| crystal | symmetry | method | volume [Å³ per atom] | experiment |
|---|---|---|---|---|
| cubic Pt₁₂Sn₃Pb | Im3̄m, no. 229 | vdW-DF2 | 18.9 | - |
| ScVSb | Pnma | DFT (PBEsol) | 18.9 | - |
| monoclinic Zr₂TaSe₂S₃Te | Cm, no. 8 | vdW-DF3-opt1 | 23.2 | - |
| Ag2CdBr4 | Fmm2 | hybrid DFT (HSE06) | 34.2 | - |
| tetragonal AgZn₂GaO₄ | I4̄2m, no. 121 | DFT (r2SCAN) | 12.6 | - |
| Ti4MoRh3 | P4/mmm | DFT (PBEsol) | 14.6 | - |
| monoclinic MgAg₂SiTeS₃ | Cm, no. 8 | DFT (r2SCAN) | 23.6 | - |
| tetragonal Sc₃SnO | P4/mbm, no. 127 | DFT (PBEsol) | 17.0 | - |
| monoclinic YScAl₄N₆ | Pm, no. 6 | PET-MAD-S 1.6 (machine-learned potential) | 10.5 | - |
| tetragonal ordered HfSn₀.₅Ge₀.₅O₄ | I4̄m2, no. 119 | hybrid DFT (HSE06) | 12.2 | - |
| rhombohedral Li₂SeI₆ | R3̄, no. 148 | MACE-MPA-0+D3(BJ) (machine-learned potential) | 32.7 | - |
| orthorhombic Ni₃PtTiSi₃ | Cmm2, no. 35 | DFT (r2SCAN) | 12.5 | - |
| Ba2Al | P-62m | MACE-MPA-0 (machine-learned potential) | 43.1 | - |
| tetragonal LaNbO₄ | I4₁/a, no. 88 | DFT (r2SCAN) | 14.1 | LaNbO4 (C2/c): volume = 13.85 Å³/atom (diffraction) |
| monoclinic La₃Co₂Ni₄ | C2/m, no. 12 | PET-OMat-S (machine-learned potential) | 19.0 | - |
| orthorhombic RuCo₄Ni₃ | Pmm2, no. 25 | PET-OMat-S (machine-learned potential) | 11.2 | - |